SrHF in F-43m by GW (G0W0@PBE) => calculated direct band gap 7.579 eV
GaB3P4 in P-43m by GW (G0W0@PBE) => calculated direct band gap 1.133 eV
AlNbTe4 in I222, +6.75% shear strain between [010] and [001] by B3PW91 => calculated direct band gap 1.582 eV
HfZr3S8 in P-42m, P = 6 GPa by GFN1-xTB (tight binding) => calculated direct band gap 0.586 eV
CdZn3STe3 in Pmm2 by revPBE => calculated direct band gap 0.659 eV
Sc2GaN3 in Immm by HSE06 => calculated direct band gap 2.854 eV
rock-salt RbBr in Fm-3m by HSE06 => calculated direct band gap 5.560 eV [measured: band gap = 7.7 eV (single crystal)]
Li2PdO2 in Immm, +3% (100) biaxial strain, out-of-plane dimension fixed by B3LYP+D3(BJ) => calculated direct band gap 3.872 eV
wurtzite BN by HSE06@PBE => calculated direct band gap 9.943 eV [measured: BN (hexagonal layered, P63/mmc): smallest direct gap = 6.36 eV (film, 300 K, photocurrent excitation spectroscopy)]
alpha-PbO, biaxial ε_∥ = +0.75%, (001) plane by rev-vdW-DF2 => calculated direct band gap 2.201 eV [measured: unstrained PbO (P4/nmm): smallest direct gap = 2.84 eV (300 K, optical absorption)]
Li2SiO3 in Cmc21, biaxial ε_∥ = -3.6%, (001) plane by rev-vdW-DF2 => calculated direct band gap 5.579 eV
Ba3HfSn2O9 in P4/mmm by HSE06@PBE => calculated direct band gap 3.534 eV
KAgCl2 in P4/mmm by HSE06@PBE => calculated direct band gap 4.219 eV
PdN6H12O4 in C2/m, biaxial ε_∥ = +2.4%, (001) plane by r²SCAN+rVV10 => calculated direct band gap 0.269 eV
zinc-blende HfC in F-43m by GW (G0W0@PBEsol) (remark: doubtful: the step to a band edge, which was taken from another method's bands, may not hold here) => calculated direct band gap 0.654 eV
Mg3ZnO4 in Pm-3m by r2SCAN => calculated direct band gap 3.956 eV